First-principles data

Crystal; Space group; Case; Functional; Remark; Result; experimental value
GaPd2Y; P63/mmc; (10-16) surface plane; GGA-PBEsol; -; E_vac − EF 3.57 eV; -
AlB2-type NbB2; P6/mmm; no spin; r²SCAN; -; "ρ_calc 6.87 g/cm^3; cohesive energy Ec 7.03 eV per atom; D(EF) 0.33 per eV per atom"; "NbB2 (P6/mmm): cohesive energy = 480.3 kcal/mol (derived from the formation enthalpy); NbB2 (hexagonal, P6/mmm): density = 6.8 g/cm³ (298 K)"
HfCr2InK2Se8; C2; -; r²SCAN; -; "ρ_calc 4.73 g/cm^3; energy relative to competing phases 27 meV per atom; cohesive energy Ec 3.80 eV per atom; D(EF) 0.31 per eV per atom"; -
GaNi4Y; Cmmm; -; r²SCAN; -; bulk elastic modulus 155 GPa; -
VCo3Pb2F12; R3; -; HSE06; -; calculated band gap 2.42 eV; -
BiCuS; P1; interstitial H; a hydrogen-like model (on r²SCAN's band mass); a hydrogen-like estimate; "defect donor level below the conduction band edge 0.02 eV; distance of the deepest charge transition level from the closer band edge 0.02 eV"; -
NaTlV2O12P2; P-1; -; HSE06; -; cell volume per atom 14.4 Å^3/atom; -
Ni3Co2P3; I-4m2; -; r²SCAN; -; cell volume per atom 12.4 Å^3/atom; -
GeOsSe; Pmn21; -; r²SCAN+rVV10; -; cell volume per atom 17.3 Å^3/atom; -
HfTe6; Cmcm; -; r²SCAN+D4; -; exfoliation energy (E_exf) 11.3 meV Å⁻²; -
As3Se4; C2/m; -; r²SCAN+D4; -; calculated band gap 0.00 eV; -
Cu2Ni3Y; P6/mmm; -; r²SCAN; -; bulk elastic modulus 152 GPa; -
As4S3; Pnma; -; CCSD(T) on pairs of molecules (with Hartree-Fock, MP2 and D4 for the rest); -; coupled-cluster CCSD(T) lattice energy E_latt 112.7 kJ/mol; -
MoNb2O8; Cmcm; -; HSE06; -; "calculated minimum direct energy gap 2.35 eV; calculated band gap in the presence of spin-orbit coupling 2.34 eV"; -
ZrMgAs2; I41/amd; -; r²SCAN; -; bulk elastic modulus 88 GPa; -
Ta16RbSi4Te16; P4/m; -; r²SCAN+rVV10; -; "ρ_calc 8.22 g/cm^3; energy relative to competing phases -1 meV per atom; cohesive energy Ec 5.83 eV per atom; D(EF) 0.11 per eV per atom"; -
SnMgLi2Se4; P2/m; -; HSE06; -; "calculated minimum direct energy gap 0.84 eV; calculated band gap in the presence of spin-orbit coupling 0.45 eV"; "SnMgLi2Se4 (orthorhombic diamond-like, Pmn21): band gap = 2.62 eV (powder, 300 K, UV-vis-NIR diffuse reflectance); SnMgLi2Se4 (orthorhombic): band gap = 2.62 eV"
Cu15O8; R-3m; -; r²SCAN+U+rVV10; -; cell volume per atom 12.9 Å^3/atom; -
Ru2CsSb2; I4/mmm; -; r²SCAN+rVV10; -; "ρ_calc 6.97 g/cm^3; energy relative to competing phases 131 meV per atom; cohesive energy Ec 4.14 eV per atom; D(EF) 0.66 per eV per atom"; -
Ca7PtTa16O48; I4/mmm; -; a learned potential, harmonic, on a structure that the potential relaxed and DFT didn't; -; "lowest zone-center optical phonon frequency (MLIP, imaginary shown as negative) -92 cm^-1; MLIP highest zone-center phonon frequency without the non-analytical correction 965 cm^-1; lowest vibrational wavenumber among modes that double the unit cell (machine-learned force field, negative when imaginary) -84 cm^-1; most negative phonon frequency (MLIP, 0 if no imaginary modes) -92 cm^-1; highest phonon frequency from a machine-learned interatomic potential 965 cm^-1"; -
AgCsTe; P-1; (10-1) surface plane; r²SCAN+rVV10; -; surface energy 0.26 J/m2; -
Cr2Sc4Mn3O12; I41/amd; -; r²SCAN; -; "modulus of rigidity (G) 68 GPa; Young modulus 178 GPa"; -
GaCd8Ag15Ge8S32; P1; -; r²SCANh; -; magnetic moment per atom 0.00 μ_B/atom; -
ZnGa2GeAsP3; Cm; -; r²SCAN; -; "ρ_calc 4.47 g/cm^3; energy relative to competing phases 6 meV per atom; cohesive energy Ec 3.39 eV per atom"; -
Al2ZnO4 spinel; -; -; G₀W₀@r²SCAN; -; calculated Eg,dir − Eg (G0W0, no excitonic effects) 0.02 eV; -
Ga4CoK; Pmma; -; r²SCAN+rVV10; -; "ρ_calc 5.24 g/cm^3; energy relative to competing phases 124 meV per atom; cohesive energy Ec 3.11 eV per atom; D(EF) 0.42 per eV per atom"; -
Nb4Co3NiSn4H; Cm; no spin; r²SCAN; -; "ρ_calc 8.46 g/cm^3; cohesive energy Ec 4.76 eV per atom"; -
Ca3LaFe8As8; P4/mmm; (001) surface; r²SCAN; -; "adsorption energy E_ads of H at the r2SCAN level 0.65 eV; *CO adsorption energy ΔE from r2SCAN -0.51 eV; atomic hydrogen adsorption energy minus CO adsorption energy from the r²SCAN meta-GGA 1.17 eV"; -
Al2Ni10Y5; Cm; He interstitial; r²SCAN; -; total magnetic moment of the cell with one extra He atom relative to the pristine cell 0.00 μB; -
TcAs; P213; -; HSE06; -; calculated band gap 1.32 eV; -
malayaite (SnCaSiO5); -; -; r²SCAN+rVV10; -; heat of formation -2.81 eV per atom; -
Bi2Fe; I4/mcm; (110) surface plane; r²SCAN; -; E_vac − EF 4.18 eV; -